* zinc-blende aluminum arsenide [F$\bar{4}$3m, cubic], +1.6% uniaxial strain along [001], other dimensions held: PET-OMAD-S (machine-learned potential) (remark: without LO-TO splitting) highest zone-center phonon frequency 344 cm-1; vs measured: unstrained AlAs (zinc blende, F-43m): highest zone-centre phonon = 363 cm⁻¹ (Raman)
* tetragonal intermetallic CuWAl$_6$ [P4/mmm, tetragonal]: SevenNet-l3i5 (machine-learned potential) (remark: without LO-TO splitting) highest zone-center phonon frequency 348 cm-1
* AlNbC [R3m]: PBEsol (remark: without LO-TO splitting) highest zone-center phonon frequency 638 cm-1
* trigonal AlNbC$_2$ (aluminum niobium carbide) [P3m1, trigonal]: PBEsol (remark: without LO-TO splitting) highest zone-center phonon frequency 675 cm-1
* zinc-blende CdTe [F-43m]: PBEsol (remark: without LO-TO splitting) highest zone-center phonon frequency 142 cm-1; vs measured: highest zone-centre phonon = 141 cm⁻¹ (Raman scattering)
* tetragonal sodium iron arsenide [P4/nmm, tetragonal]: PET-OMAD-S (machine-learned potential) (remark: without LO-TO splitting) highest zone-center phonon frequency 304 cm-1; vs measured: highest zone-centre phonon = 281 cm⁻¹ (single crystal, polarised Raman scattering)
* trigonal intermetallic W$_2$Ta [P$\bar{3}$m1, trigonal]: MACE-MPA-0 (machine-learned potential) (remark: without LO-TO splitting) highest zone-center phonon frequency 194 cm-1
* antifluorite lithium oxide, +1.2% biaxial strain in the (111) plane: PBEsol (remark: without LO-TO splitting) highest zone-center phonon frequency 532 cm-1; vs measured: unstrained Li2O (antifluorite, Fm-3m): highest zone-centre phonon = 520 cm⁻¹ (powder, Raman spectroscopy)
* CaPd2Ge2 [I4/mmm]: PET-OMAD-S (machine-learned potential) (remark: without LO-TO splitting) highest zone-center phonon frequency 241 cm-1
* tetragonal ZrWTi$_2$C$_4$ (zirconium tungsten titanium carbide) [I$\bar{4}$m2, tetragonal]: PBEsol (remark: without LO-TO splitting) highest zone-center phonon frequency 696 cm-1
* Sc2GaAlN4 [R3m]: PET-MAD-S 1.6 (machine-learned potential) (remark: without LO-TO splitting) highest zone-center phonon frequency 751 cm-1
* trigonal ordered Hg$_{0.5}$Zn$_{0.5}$S [P3m1, trigonal]: Stillinger-Weber (force field) (remark: without LO-TO splitting) highest zone-center phonon frequency 450 cm-1
* tetragonal InB$_2$N$_2$P [I$\bar{4}$m2, tetragonal]: PBEsol (remark: without LO-TO splitting) highest zone-center phonon frequency 864 cm-1
* L11 PtCu, +4.5% uniaxial strain along [0001]: LDA (remark: without LO-TO splitting) highest zone-center phonon frequency 222 cm-1
* tetragonal ordered Cd$_{0.5}$Zn$_{0.5}$S [P$\bar{4}$m2, tetragonal], +2.4% biaxial strain in the (001) plane: PBE+D3(BJ) (remark: without LO-TO splitting) highest zone-center phonon frequency 298 cm-1
* B2 IrAl [Pm-3m], -1% biaxial strain in the (001) plane: PET-OMat-S (machine-learned potential) (remark: without LO-TO splitting) highest zone-center phonon frequency 286 cm-1
* L12 PtCu$_3$, +1.2% uniaxial strain along [001]: MEAM (force field) (remark: without LO-TO splitting) highest zone-center phonon frequency 201 cm-1
* L12 LaPd3 [Pm-3m]: PBEsol (remark: without LO-TO splitting) highest zone-center phonon frequency 159 cm-1
* InGaO$_3$ II, -0.8% uniaxial strain along [0001]: PET-OMat-S (machine-learned potential) (remark: without LO-TO splitting) highest zone-center phonon frequency 637 cm-1
* rhombohedral thallium bismuth sulfide [R$\bar{3}$m, rhombohedral], at 6 GPa: PBEsol (remark: without LO-TO splitting) highest zone-center phonon frequency 253 cm-1
* α-boron [R$\bar{3}$m, rhombohedral], at 5 GPa: PBEsol (remark: without LO-TO splitting) highest zone-center phonon frequency 1213 cm-1
* tetragonal LaAgSb$_2$ (lanthanum silver antimonide) [P4/nmm, tetragonal], at 8 GPa: PBEsol (remark: without LO-TO splitting) highest zone-center phonon frequency 189 cm-1; vs measured: LaAgSb2 (P4/nmm) at ambient pressure: highest zone-centre phonon = 151 cm⁻¹ (single crystal, 295 K, Raman)
* L12 YPd3 [Pm-3m]: PBEsol (remark: without LO-TO splitting) highest zone-center phonon frequency 192 cm-1
* frankdicksonite (barium fluoride), at 4 GPa: PBEsol (remark: without LO-TO splitting) highest zone-center phonon frequency 268 cm-1; vs measured: BaF2 (fluorite, Fm-3m) at ambient pressure: highest zone-centre phonon = 240.9 cm⁻¹ (single crystal, 300 K, Raman spectroscopy)
* cuprite (cuprous oxide), +0.5% uniaxial strain along [001]: rigid-ion Morse (force field) (remark: without LO-TO splitting) highest zone-center phonon frequency 710 cm-1; vs measured: unstrained Cu2O (cuprite, Pn-3m): highest zone-centre phonon = 605 cm⁻¹ (single crystal, infrared reflectance with Kramers-Kronig transformation)
* hexagonal PtTe (platinum telluride) [P$\bar{6}$m2, hexagonal]: PBE (remark: without LO-TO splitting) highest zone-center phonon frequency 64 cm-1; vs measured: PtTe (R-3m): highest zone-centre phonon = 185.1 cm⁻¹ (film, Raman)
* hcp Mg [P63/mmc]: PBE+rVV10L (remark: without LO-TO splitting) highest zone-center phonon frequency 254 cm-1; vs measured: highest zone-centre phonon = 7.23 THz, or 241 cm⁻¹ (hcp, 290 K, Γ3+ mode, from force-constant fit to measured phonon data)
* β-SrSi2 [I41/amd]: PET-OMAD-S (machine-learned potential) (remark: without LO-TO splitting) highest zone-center phonon frequency 437 cm-1
* D022 vanadium trialuminide, -1.6% uniaxial strain along [110]: MACE-MPA-0 (machine-learned potential) (remark: without LO-TO splitting) highest zone-center phonon frequency 355 cm-1
* rhombohedral K$_4$CdSb$_2$ (potassium cadmium antimonide) [R$\bar{3}$m, rhombohedral]: PET-MAD-S 1.6 (machine-learned potential) (remark: without LO-TO splitting) highest zone-center phonon frequency 220 cm-1
* hexagonal diamond silicon: PBE (remark: without LO-TO splitting) highest zone-center phonon frequency 498 cm-1; vs measured: highest zone-centre phonon = 516 cm⁻¹ (4-layer polytype, powder, Raman at room temperature)
* α-scandium, at 6 GPa: PET-OMAD-S (machine-learned potential) (remark: without LO-TO splitting) highest zone-center phonon frequency 226 cm-1; vs measured: Sc (P63/mmc) at ambient pressure: highest zone-centre phonon = 230.5 cm⁻¹ (inelastic neutron scattering)